First-principles data

Formula & Symmetry & System & Functional & Remark & Result & measured \\
\hline
Ga2Al2Sb3As & P3m1 & - & PET-MAD-S 1.6 (machine-learned potential) & - & formation enthalpy -0.29 eV atom⁻¹ & - \\
zinc oxide & - & (10-10) film, about 11 Å thick, with Cd for the outermost Zn & DFT-LDA & - & ionization energy 5.46 eV & - \\
GaAlNP & P3m1, #156 & - & GGA-PBEsol & - & lowest zone-centre optic mode frequency (negative when imaginary) 115.2 cm⁻¹ & - \\
ω-zirconium & P6/mmm, #191 & - & GGA-PBE & - & unit-cell edge length a 5.044 angstrom; cell parameter along the c axis 3.149 angstrom; ρ 6.550 g/cm^3; mean nearest-neighbor separation 2.991 angstrom; smallest interatomic separation 2.912 angstrom & a = 5.036, c = 3.109 Å (ω, 298 K, metastable, recovered from high pressure), density 6.59 g/cm³ (ω) \\
β′-molybdenum trioxide & P2_1/c, #14 & - & r2SCAN meta-GGA & - & unit-cell edge length a 7.191 angstrom; unit-cell edge length b 7.621 angstrom; cell parameter along the c axis 10.53 angstrom; ∠(a, c) of the conventional cell 132.0 deg & a = 7.425 Å (neutron powder diffraction, on the paper's own axes) \\
tetragonal potassium bifluoride & - & (100) slab, 8.4 Å film & PBE0@PBE & - & ionization energy 10.40 eV & - \\
Be3Mn & Pm-3m, #221 & (111) slab, 11.2 Å film & DFT-LDA & - & electronic DOS in a window of about ±0.2 eV centered on the Fermi energy 0.559 states/eV per atom; spin polarisation near the Fermi level 20.49 %; maximum spin magnetic moment on a single atom 0.387 μB & - \\
Cd2Zn3S3Te2 & R3m & - & Stillinger-Weber (force field) & - & c44 27.19 GPa; polycrystalline Poisson's ratio ν (Hill average) 0.318; longitudinal wave speed cL in a polycrystal 4.922 km s⁻¹; shear sound speed (polycrystalline) 2.542 km s⁻¹; elastic Debye temperature θD 289.8 K & - \\
platinum digermanide & Pnnm, #58 & - & GGA-PBEsol & - & electronic DOS in a window of about ±0.4 eV centered on the Fermi energy 0.359 states/eV per atom & - \\
ScFeCl6 & R3, #146 & sheet, 2 layers & rev-vdW-DF2 & - & mean nearest-neighbor separation 2.408 angstrom; thickness t measured between outermost atomic centres 8.634 angstrom; mean interlayer distance 5.838 angstrom & - \\
InGaS3 & R3c & neutral S interstitial, 30-atom cell, from the pure elements & r2SCAN meta-GGA & doubtful: it includes the strain energy of another functional's geometry & E_f 0.89 eV & - \\
lautite (CuAsS) & - & (100) slab, 5.6 Å film & DFT-LDA & - & E_vac − E_CBM 4.44 eV & - \\
V3W & Fm-3m, #225 & - & GGA-PBEsol & - & ρ 10.26 g/cm^3; mean nearest-neighbor separation 2.606 angstrom; unit-cell edge length a 6.018 angstrom; average distance between V and its 8 nearest neighbours 2.606 angstrom; average distance between W and its 8 nearest neighbours 2.606 angstrom & - \\
ZrSiC2 & R3m & - & optB88-vdW & - & orientationally averaged effective hole mass (harmonic average) 0.751 m₀ & - \\
ScGe2SbTe5 & P3m1, #156 & neutral antimony-site vacancy, 36-atom cell, from the pure elements & PET-OMAD-S (machine-learned potential) & doubtful: it includes the strain energy of another functional's geometry & E_f 1.09 eV & - \\
CuPt-type PtAg & - & substitutional lithium on the silver site, 12.5% Li & vdW-DF2 & - & electronic DOS in a window of about ±0.4 eV centered on the Fermi energy 0.427 states/eV per atom & - \\